Computed values

BaTiO3 (BTO) (space group I4/m, No. 87), -2% (001) biaxial strain by DFT-PBE -> volume per atom 15.3 Å3/atom; vs lab value: unstrained BaTiO3 (R3m): volume = 12.85 Å³/atom (diffraction)
Mn2TiB6 (space group R-3m, No. 166) by DFT-r2SCAN (remark: doubtful: it includes the strain energy of another functional's geometry) -> formation enthalpy -0.52 eV per atom
InCr2LiF8 (space group I422, No. 97) by DFT-PBE -> volume per atom 12.2 Å3/atom
ordered CdSe0.25Te0.75 (space group P-4m2, No. 115) by DFT-PBEsol -> C13 38.10 GPa, C33 53.93 GPa, C44 20.21 GPa, Poisson's ratio (Voigt–Reuss–Hill average) 0.352, v_L (polycrystal) 3.308 km s⁻¹, v_t (polycrystal) 1.581 km s⁻¹
CuAgTi2 (space group P4mm, No. 99) by MACE-MPA-0 (machine-learned potential) -> bulk elastic modulus 109 GPa
ZnS (zinc sulphide) (space group P3m1, No. 156) by Stillinger-Weber (force field) -> volume per atom 19.7 Å3/atom; vs lab value: ZnS (P63mc): volume = 19.81 Å³/atom (diffraction)
Zn4CdMg3Se8 (space group Pm, No. 6) by DFT-PBE -> harmonic mean of the directional hole effective masses 0.363 m_e
TiMnNaO4 (space group Pnma, No. 62) by PBE+U -> maximum site-projected spin moment 3.840 μB
AlCuRu (space group F-43m, No. 216) by DFT-PBE -> volume per atom 16.2 Å3/atom
anhydrite (calcium sulphate) by DFT-r2SCAN -> length of lattice vector a 6.998 Å, b 6.209 Å, lattice constant c 7.009 Å, volumetric mass density 2.969 g cm⁻³, nearest-neighbor distance averaged over all atoms 1.621 Å, min. S–1NN distance 1.475 Å; vs lab value: a = 6.993, b = 6.241, c = 7.001 Å (diffraction, on the paper's own axes), density = 2.9 g/cm³ (anhydrite)
simple cubic bismuth by RPBE+D3 -> DOS within ~0.2 eV of E_F 0.566 states/eV per atom, Fermi velocity averaged over the Fermi surface 16.67 10⁵ m/s, G_Hill 18.97 GPa, VRH-averaged elastic modulus E 50.48 GPa, C11 130.9 GPa, C12 8.98 GPa; vs lab value: Bi (rhombohedral, R-3m): shear modulus = 12.4 GPa, Young's modulus = 31.9 GPa
PbHfSr2O6 (space group Fm-3m, No. 225), at 5 GPa by DFT (LDA) -> volume per atom 13.8 Å3/atom
RhTaO4 (space group I41md) by DFT-PBEsol -> volume per atom 11.1 Å3/atom
Pd3Pt3GeSi2 (space group Amm2, No. 38) by DFT-PBE -> DOS within ~0.2 eV of E_F 0.199 states/eV per atom
ordered MoS0.5Se1.5, sheet by DFT-r2SCAN -> CBM effective mass 0.49 m_e
GaGe2SbTe5 (space group P3m1), -1.5% biaxial strain in the (0001) plane by rVV10 -> length of lattice vector a 4.212 Å, lattice constant c 17.34 Å, volumetric mass density 6.077 g cm⁻³, nearest-neighbor distance averaged over all atoms 2.947 Å, min. Ge–1NN distance 2.936 Å, maximum first-shell Ge–neighbour separation r_max 3.095 Å
AlGaInN3 (space group P3m1, No. 156), +1.5% (0001) biaxial strain by HSE06@PBE -> calculated bandgap 1.64 eV
MnFePdNi5 (space group Pmm2) by PET-OMat-S (machine-learned potential) -> bulk elastic modulus 165 GPa
VTiHf2Se8 (space group Pm, No. 6) by DFT-r2SCAN (remark: doubtful: it includes the strain energy of another functional's geometry) -> formation enthalpy -1.10 eV per atom
Mo4SSe7 (space group P3m1), -0.5% biaxial strain in the (0001) plane by DFT (LDA) -> harmonic mean of the directional hole effective masses 1.120 m_e
SnC (tin carbide) (space group P6_3mc, No. 186), starting from the P63mc structure by DFT-PBE -> volume per atom 16.4 Å3/atom
PdCo8Fe3 (space group P2/m, No. 10), -1% (010) biaxial strain by PET-OMat-S (machine-learned potential) -> E_strain 1.164 meV atom⁻¹, average in-plane stress (tensile positive) -1.734 GPa
Sb2Se2Te (space group R-3m, No. 166) by PET-MAD-S 1.6+D3(BJ) (machine-learned potential) -> volume per atom 28.8 Å3/atom; vs lab value: Sb2Se2Te (R3m): volume = 28.79 Å³/atom (diffraction)
Sb2S2Te (space group I4/mmm, No. 139), at 2 GPa by DFT-PBEsol -> volumetric change -3.145 %